Calculated properties

When trigonal RhIrCaO6 (space group P312) (constrained to the BaIrRhO6 lattice) is calculated with MACE-MPA-0 (machine-learned potential) (remark: without LO-TO splitting), the top zone-centre optical mode is 565 cm⁻¹.
When trigonal Ga2Tl2S3Te (space group P3m1) is calculated with HSE06+D3(BJ), the calculated smallest valence-to-conduction band gap at the same k-point is 0.707 eV.
When orthorhombic LaYO3 (space group Pnma) is calculated with DFT-PBEsol (remark: without LO-TO splitting), the top zone-centre optical mode is 604 cm⁻¹.
When tetragonal TaKN2 (space group I-42d) is calculated with DFT-PBEsol, the formation energy per atom is -1.0 eV per atom.
When tetragonal SnZnMn (space group P4/nmm) is calculated with DFT-PBEsol (remark: not the ground state), the volume per atom is 16 Å³ per atom.
We ran DFT-r2SCAN on TiRu2IrAl2 (space group Cmmm) and found that its minimum optical phonon frequency ω_min at the Γ point (imaginary modes negative) is 122.1 cm⁻¹.
We ran DFT-PBEsol on tetragonal CdAgCa2 (space group P4/mmm) and found that its bulk resistivity at room temperature is 13 μΩ·cm.
When cubic TaKF6 (space group Fm-3m) is calculated with DFT (LDA), the calculated smallest valence-to-conduction band gap at the same k-point is 6.629 eV.
When monoclinic GaAlIn2N2Sb2 (space group Pm) is calculated with DFT-HSE06, the bulk modulus K is 48 GPa.
We ran HSE12 on cubic BiInY6C2 (space group Fm-3m) and found that its calculated bandgap is 0.0 eV.
As measured, unstrained TaGdO4 (P2/c) has a volume of 12.61 Å³/atom (diffraction). We ran PET-OMat-S (machine-learned potential) on M'-type TaGdO4 (under biaxial strain of +2% in the (001) plane) and found that its volume per atom is 13 Å³ per atom.
We ran rVV10 on rhombohedral Ca3Sb2S4Te2 (space group R-3m) and found that its calculated bandgap is 1.0 eV.
We ran PET-OMat-S (machine-learned potential) on tetragonal Co2ReTi3 (space group P4/mmm) and found that its C44 is 63.18 GPa, its VRH Poisson's ratio is 0.317, its longitudinal wave speed c_L in a polycrystal is 5.509 km/s, its shear sound speed (polycrystalline) is 2.853 km/s and its Debye characteristic temperature from elastic data is 394.9 K.
When AgHg2GaTe4 (space group I-42m) is calculated with DFT (LDA), the bulk modulus K is 50 GPa.
Experimentally, IrNb (P4/mmm) has a volume of 15.65 Å³/atom (diffraction). When L10 IrNb is calculated with rVV10, the volume per atom is 17 Å³ per atom.
When orthorhombic RuNb3CN2 (space group Imm2) is calculated with DFT-PBEsol (remark: without LO-TO splitting), the top zone-centre optical mode is 700 cm⁻¹.
When trigonal AsSeCl (space group P3m1) (under an applied pressure of 1 GPa) is calculated with DSH, the calculated bandgap is 1.8 eV.
We ran BEEF-vdW on tetragonal CdSiN2 (space group I-42d) (under an applied pressure of 20 GPa) and found that its calculated smallest valence-to-conduction band gap at the same k-point is 2.794 eV.
When Li3N (space group Pm-3m) (-2% uniaxial strain along [001]) is calculated with vdW-DF-cx, the E_strain is 2.123 meV per atom and the σ (uniaxial, tension positive) is -2.283 GPa.
We ran DFT-r2SCAN on rhombohedral In4Al3P4Bi3 (space group R3m) and found that its minimum optical phonon frequency ω_min at the Γ point (imaginary modes negative) is 20.11 cm⁻¹.
We ran GW (G₀W₀@HSE06) on trigonal TlSnCsCl6 (space group P312) and found that its calculated smallest valence-to-conduction band gap at the same k-point is 4.046 eV.
When monoclinic Ti4CN2O (space group P2/m) is calculated with DFT-r2SCAN, the volume per atom is 10 Å³ per atom.
When La6Te4SO (space group C2/m) (at 2 GPa) is calculated with PET-MAD-S 1.6 (machine-learned potential) (remark: without LO-TO splitting), the top zone-centre optical mode is 258 cm⁻¹.
We ran DFT-PBEsol on tetragonal Ga2FeTe4 (space group P-42m) (remark: not the ground state) and found that its C13 is 26.95 GPa, its C33 is 51.05 GPa, its C44 is 24.45 GPa, its maximum spin magnetic moment on a single atom is 3.071 μ_B, its VRH Poisson's ratio is 0.281 and its longitudinal wave speed c_L in a polycrystal is 3.243 km/s.